{"formula": "Zn4B6O13", "sg": "I-43m", "xc": "hybrid DFT (HSE06)", "atomic volume [Å^3/atom]": 9.1, "observed": "volume = 9.08 Å³/atom (260 K, diffraction)"}
{"formula": "FePdSb₆(100)", "sg": "C2/m, no. 12", "case": "treated as non-magnetic", "xc": "DFT (r2SCAN)", "surface energy [J/m^2]": 0.82}
{"formula": "Rb₂InGe₄As₇", "sg": "Cm, no. 8", "xc": "hybrid DFT (HSE06)", "theoretical bandgap energy [eV]": 0.00}
{"formula": "Sm2ZrS5", "sg": "Pnma", "xc": "r2SCAN+rVV10", "ρ [g/cm³]": 5.51, "decomposition energy ΔE_d (compound minus competing phases) [meV/atom]": -53}
{"formula": "alpha-NaFeO2-type SrHfN₂", "xc": "the Wannier-Mott model (on r2SCAN's masses and permittivity)", "remark": "by the Wannier-Mott model", "theoretical exciton binding energy E_b accounted for in the optical band gap [eV]": 0.03}
{"formula": "rhombohedral holmium oxyfluoride", "xc": "optB86b-vdW", "remark": "4f moments left out", "magnetic moment [μ_B/atom]": 0.00}
{"formula": "face-centered cubic rhodium(100)", "xc": "r2SCAN+rVV10", "electron work function [eV]": 5.20, "observed": "work function = 5.11 eV ((100) face)"}
{"formula": "zinc-blende magnesium sulfide", "xc": "DFT (r2SCAN)", "self-trapping energy E_ST of a hole [eV]": 0.22, "depth of the hole polaron level [eV]": 0.94}
{"formula": "CoAuSn₂", "sg": "P3̄m1, no. 164", "xc": "DFT (PBEsol)", "bulk modulus K [GPa]": 121}
{"formula": "BaGdCuO2(BO3)", "sg": "P4bm", "xc": "DFT (r2SCAN)", "remark": "the magnetic order is undecided", "magnetic moment [μ_B/atom]": 0.00}
{"formula": "Pb₇Ni₈SiI₈O₄₈", "sg": "P1, no. 1", "xc": "hybrid DFT (HSE06)", "formation energy from the elements [eV atom⁻¹]": -0.73}
{"formula": "FeIn₁₁Mo₁₂O₄₈", "sg": "Cmmm, no. 65", "xc": "r2SCAN+U", "atomic volume [Å^3/atom]": 11.9}